Simulation summary

Task: estimate the derived from HSE06, and from the study of self-trapping (r2SCAN, with the carrier's self-interaction removed), with any spin-orbit correction result for rhombohedral Ba3W2O9 [R-3c, No. 167].
Answer: calculated Eg (incl. any SOC shift) − STH level depth 2.76 eV

Task: estimate the PBEsol+U+V result for Sr2CoSi2O7 [P-421m] (element: Co).
Answer: average linear-response Hubbard U 7.64 eV, metal–ligand Hubbard ⟨V⟩ (LR) 1.28 eV and d character of the VBM (PBEsol+U+V) 13 %

Q: What does r2SCAN+rVV10 give for Cs2Mo4O13 [P-1]?
A: The magnetization M is 0.00 μ_B/atom.

Task: estimate the constrained RPA (on r2SCAN's bands without spin) result for orthorhombic CaVO3 [Pnma] (bands: r2scan).
Answer: U_cRPA (frontier d bands) 3.3 eV, cRPA Hund's coupling J for the frontier d bands 0.41 eV, U/W (cRPA, frontier d bands) 1.47 and ratio of the intersite electron-transfer energy cost to the hopping-induced orbital broadening 1.21

Q: What does r2SCAN give for the (12-32) surface of In3AlO6 [R-3]?
A: The surface energy σ is 1.47 J/m2.

Q: What does r2SCAN+U+rVV10 give for InCrTeO6 [P321]?
A: The density ρ is 6.37 g/cc and the decomposition energy ΔEd (compound minus competing phases) is 3 meV/atom.

Task: estimate the r2SCAN result for tetragonal LiPd2Cu [P4/mmm, No. 123].
Answer: E_surf for the lowest-energy termination of the most easily formed face 1.25 J/m2

Q: What does r2SCAN give for orthorhombic Mo16TcNi31 [Fmm2, No. 42] (spin polarization neglected)?
A: The volume per atom is 12.1 Å³ per atom.

Q: What does r2SCAN give for cubic SrNb31N32 [Pm-3m, No. 221]?
A: The magnetization M is 0.00 μ_B/atom.

Q: What does r2SCAN give for the (01-18) surface of Sr5ZrTi4O15 [R-3m]?
A: The surface energy σ is 1.19 J/m2.

Task: estimate the r2SCAN result for orthorhombic CaPd5Ge2 [Immm, No. 71].
Answer: formation enthalpy -0.62 eV per atom

Task: estimate the r2SCAN result for Fe2CoB2 [Cmmm].
Answer: density ρ 7.19 g/cc, decomposition energy ΔEd (compound minus competing phases) 81 meV/atom, atomization energy per atom 5.46 eV per atom and D(EF) 0.62 per eV per atom

Task: estimate the r2SCAN result for orthorhombic Er2NiCu [Amm2, No. 38] (remark: 4f moments left out).
Answer: magnetization M 0.00 μ_B/atom

Task: estimate the r2SCAN+U result for Ba4Ti6Si4O25 [C2/m].
Answer: calculated band gap 0.00 eV

Task: estimate the r2SCAN+rVV10, harmonic result for tetragonal CaRhBi2 [P4/nmm, No. 129].
Answer: r2SCAN frequency of the lowest optical mode at Γ (negative values denote imaginary frequencies) 37 cm-1, r2SCAN wavenumber of the highest optical mode at Γ excluding the non-analytical term 175 cm-1, ω_min at cell-doubling q-points (r2SCAN, negative if imaginary) 23 cm-1, frequency of the leading phonon instability in r²SCAN (negative, 0 if no mode is unstable) 0 cm-1, maximum phonon wavenumber at the r2SCAN level 179 cm-1 and mean phonon wavenumber at the r²SCAN level 109 cm-1

Task: estimate the LDA result for AlB2-type TaB2.
Answer: B0 334 GPa
When TaB2 (P6/mmm) is measured, the bulk modulus is 336.3 GPa (AlB2-type hexagonal, powder, equation of state from high-pressure X-ray diffraction).

Task: estimate the r2SCAN result for GaTi3N2 [P63/mmc].
Answer: volume per atom 11.8 Å³ per atom

Q: What does r2SCAN give for tetragonal LiZnAs [P4/nmm, No. 129]?
A: The magnetization M is 0.00 μ_B/atom.

Task: estimate the r2SCAN result for orthorhombic Er6InGa2 [Immm, No. 71].
Answer: formation enthalpy -0.53 eV per atom

Task: estimate the the study of a defect (r2SCAN+rVV10, against HSE06's band edges) result for the point defect Na_Ge in orthorhombic ordered GeTe0.25Se0.75 [Pmn21, No. 31].
Answer: mid-gap defect formation energy in the most favourable chemical-potential limit -0.36 eV and defect formation energy at mid-gap on the lowest-energy site under the most favorable growth conditions -0.41 eV

Q: What does r2SCAN give for the (112) surface of La5GaSn2 [I4/mcm] (remark: perhaps lowered by a distortion)?
A: The surface energy σ is 0.82 J/m2.

Q: What does r2SCAN+rVV10 give for Mg3Hg12FeS16 [I-43m] (remark: the magnetic order is undecided)?
A: The magnetization M is 0.00 μ_B/atom.

Task: estimate the r2SCAN result for the (104) tetragonal Sc4AgZn3 surface [P4/mmm, No. 123].
Answer: vacuum work function 3.88 eV

Task: estimate the HSE06 result for rhombohedral BiGaO3 [R3c, No. 161].
Answer: volume per atom 12.2 Å³ per atom